Volume: theory against experiment

CaAgVO4 (Pnma): calculated: r²SCAN+U 13.87 Å³/atom; r²SCAN 13.84 Å³/atom | expt.: 13.83 Å³/atom (diffraction)
Yb2IrGe2 (C2/m): calculated: r²SCAN 20.59 Å³/atom | expt.: 19.61 Å³/atom (diffraction)
hilgardite-type Sr2B5O9Cl: calculated: r²SCAN 12.36 Å³/atom | expt.: 12.31 Å³/atom (diffraction)
La3SiBr3 (I4132): calculated: r²SCAN+rVV10 32.19 Å³/atom; r²SCAN 33.07 Å³/atom | expt.: 32.08 Å³/atom (diffraction)
BaMg2Bi2 (P-3m1): calculated: SevenNet-l3i5 (machine-learned potential) 35.15 Å³/atom; r²SCAN 34.31 Å³/atom; LDA 32.51 Å³/atom; GGA-PBE 34.9 Å³/atom; rev-vdW-DF2 35.7 Å³/atom; HSE 34.17 Å³/atom; AM05 33.82 Å³/atom; GGA-PBEsol 33.3 Å³/atom | expt.: 33.63 Å³/atom (diffraction)
α-Cs2CdI4 (P21/m): calculated: PET-MAD-S 1.6+D3(BJ) (machine-learned potential) 47.52 Å³/atom; r²SCAN+rVV10 47.39 Å³/atom; GGA-PBEsol 47.53 Å³/atom; r²SCAN 50.61 Å³/atom | expt.: 48.51 Å³/atom (diffraction); 48.66 Å³/atom (295 K, diffraction)
KAsF6 (R-3): calculated: r²SCAN+rVV10 13.19 Å³/atom; PET-MAD-S 1.6 (machine-learned potential) 13.71 Å³/atom; LAK 12.96 Å³/atom; MS-B86bl 16.84 Å³/atom; GGA-PBEsol 14.34 Å³/atom; r²SCAN 13.8 Å³/atom; PET-OMat-S (machine-learned potential) 15.32 Å³/atom; LDA 12.3 Å³/atom | expt.: 14.17 Å³/atom (291 K, diffraction)
CaU(PO4)2 (Pnma): calculated: r²SCAN+U 12.48 Å³/atom | expt.: 12.39 Å³/atom (diffraction)
CH5NTeZn (Pbca): calculated: r²SCAN+rVV10 12.15 Å³/atom | expt.: 13.10 Å³/atom (293 K, diffraction)
BaSm2NiO5 (Immm): calculated: r²SCAN 14.34 Å³/atom; r²SCAN+U 14.39 Å³/atom | expt.: 14.36 Å³/atom (diffraction)
T′-Nd2CuO4: calculated: r²SCAN+D3 13.53 Å³/atom; PBE0 13.63 Å³/atom; r²SCAN 13.66 Å³/atom; GGA-PBE 13.37 Å³/atom; HSE 13.63 Å³/atom; AM05 13.43 Å³/atom; GGA-PBEsol 13.37 Å³/atom; revPBE+D3 13.68 Å³/atom | expt.: 13.57 Å³/atom (293 K, diffraction); 13.45 Å³/atom (20 K, diffraction); 13.53 Å³/atom (diffraction)
SmRh3B2 (P6/mmm): calculated: GGA-PBE 13.47 Å³/atom; r²SCAN 13.29 Å³/atom | expt.: 13.25 Å³/atom (diffraction)
Li3PO4 (Pnma): calculated: r²SCAN 9.75 Å³/atom; MACE-MPA-0+D3(BJ) (machine-learned potential) 9.894 Å³/atom; LDA 9.457 Å³/atom; MACE-MPA-0 (machine-learned potential) 10.33 Å³/atom; PET-OMat-S+D3(BJ) (machine-learned potential) 9.655 Å³/atom; GGA-PBEsol 9.828 Å³/atom; PET-OMAD-S (machine-learned potential) 9.84 Å³/atom; GGA-PBE 10.11 Å³/atom | expt.: 9.93 Å³/atom (diffraction); 9.89 Å³/atom (diffraction); 9.83 Å³/atom (diffraction)
C3H5N4NaO6 (P21/c): calculated: r²SCAN+rVV10 9.72 Å³/atom | expt.: 10.30 Å³/atom (150 K, diffraction)
columbite-type NiNb2O6: calculated: HSE 11.15 Å³/atom; LDA 10.55 Å³/atom; r²SCAN+U 11.2 Å³/atom; revTPSS 11.14 Å³/atom; PBE0 11.14 Å³/atom; r²SCAN 11.12 Å³/atom; GGA-PBE 11.38 Å³/atom; GGA-PBEsol 10.9 Å³/atom | expt.: 11.16 Å³/atom (diffraction); 11.09 Å³/atom (diffraction)
NH4VO(PO4)·H2O (P21): calculated: r²SCAN+U+rVV10 9.01 Å³/atom | expt.: 9.38 Å³/atom (298 K, diffraction)